Calculated properties

hexagonal lead tantalum sulfide (Pb2TaS2) (space group P6_3/mmc) | vdW-DF3-opt2 | volume 23.7 Å³ per atom
orthorhombic zirconium phosphide (ZrP2) (space group Pnma) | r2SCAN meta-GGA | volume 16.8 Å³ per atom [measured: volume 16.69 Å³/atom (diffraction)]
trigonal potassium chromium sulfide (KCr21S36) (space group P-3m1) | r2SCAN meta-GGA | volume 21.0 Å³ per atom
monoclinic rhodium gallium arsenide (Rh2GaAs) (space group P2_1) | r2SCAN+rVV10 | volume 14.5 Å³ per atom
cubic manganese tantalum telluride (MnTaTe) (space group F-43m) | r2SCAN meta-GGA | volume 17.5 Å³ per atom
rhombohedral copper telluride (CuTe) (space group R-3m) | r2SCAN+D4 | volume 24.1 Å³ per atom [measured: CuTe (Pmmn): volume 22.45 Å³/atom (diffraction)]
tetragonal sodium gallium antimonide (NaGaSb2) (space group P4_2/mnm) | r2SCAN+rVV10 | volume 30.7 Å³ per atom
monoclinic intermetallic OsPd11Au4Sn16 (space group C2/m) | r2SCAN meta-GGA | volume 20.6 Å³ per atom